Simulation summary

Calculations on tetragonal perovskite SrHfO<sub>3</sub> ((110) plane strained biaxially by +1.5%) with r2SCAN (remark: without LO-TO splitting) yield a highest-frequency Γ mode without LO–TO splitting of 807 cm⁻¹. Calculations on ZnAlBO<sub>4</sub> (I-4, #82) with PBEsol (remark: without LO-TO splitting) yield a highest-frequency Γ mode without LO–TO splitting of 935 cm⁻¹. Calculations on zinc-blende GaAs (F-43m, #216) (sheared by +6.75% between the [001] and [110] axes) with PBEsol+D3 (remark: without LO-TO splitting) yield a highest-frequency Γ mode without LO–TO splitting of 279 cm⁻¹. In experiments on unstrained GaAs (F-43m), the highest zone-centre phonon is 267.5 cm⁻¹ (zone-centre TO phonon). With HSE06, we obtain for ordered In<sub>0.4</sub>Al<sub>0.6</sub>P (I-4m2, #119) (at 2 GPa) (remark: without LO-TO splitting) a highest-frequency Γ mode without LO–TO splitting of 466 cm⁻¹. With CHGNet 0.3.0+D3(BJ) (machine-learned potential), we obtain for LiHgBr<sub>3</sub> (C2/m, #12) ((001) plane strained biaxially by -0.5%) (remark: without LO-TO splitting) a highest-frequency Γ mode without LO–TO splitting of 240 cm⁻¹. Calculations on Ga<sub>3</sub>BAs<sub>4</sub> (P-4m2, #115) (lattice parameters set to Ga<sub>3</sub>BP<sub>4</sub> values) with r2SCAN (remark: without LO-TO splitting) yield a highest-frequency Γ mode without LO–TO splitting of 645 cm⁻¹. Calculations on V2GeN (P63/mmc) (on the lattice of Ti2GeN) with PET-OMat-S (machine-learned potential) (remark: without LO-TO splitting) yield a highest-frequency Γ mode without LO–TO splitting of 527 cm⁻¹. With PET-OMAD-S (machine-learned potential), we obtain for VSi (Pnma, #62) (remark: without LO-TO splitting) a highest-frequency Γ mode without LO–TO splitting of 481 cm⁻¹. With r2SCAN, we obtain for BiLuO<sub>3</sub> (R3c, #161) (remark: without LO-TO splitting) a highest-frequency Γ mode without LO–TO splitting of 633 cm⁻¹. Calculations on MgHg6Se5Te2 (R3m) with PBEsol (remark: without LO-TO splitting) yield a highest-frequency Γ mode without LO–TO splitting of 299 cm⁻¹. Calculations on BaMgAsCl (P4/nmm, #129) with HSE06 (remark: without LO-TO splitting) yield a highest-frequency Γ mode without LO–TO splitting of 287 cm⁻¹. Calculations on orthorhombic WO<sub>3</sub> (Pbcn, #60) with HSE06 (remark: without LO-TO splitting) yield a highest-frequency Γ mode without LO–TO splitting of 1113 cm⁻¹. Calculations on L21 YPd<sub>2</sub>Sn with HSEsol (remark: without LO-TO splitting) yield a highest-frequency Γ mode without LO–TO splitting of 178 cm⁻¹. Calculations on Mo<sub>4</sub>ZnGeC<sub>2</sub> (P-6m2, #187) with PBEsol (remark: without LO-TO splitting) yield a highest-frequency Γ mode without LO–TO splitting of 616 cm⁻¹. Calculations on CsMgAuSe<sub>2</sub> (P2/c, #13) with SevenNet-l3i5 (machine-learned potential) (remark: without LO-TO splitting) yield a highest-frequency Γ mode without LO–TO splitting of 295 cm⁻¹. Calculations on TlGa3Al2As6 (P3m1) (on the lattice of TlGa3Al2P6) with PBEsol (remark: without LO-TO splitting) yield a highest-frequency Γ mode without LO–TO splitting of 416 cm⁻¹.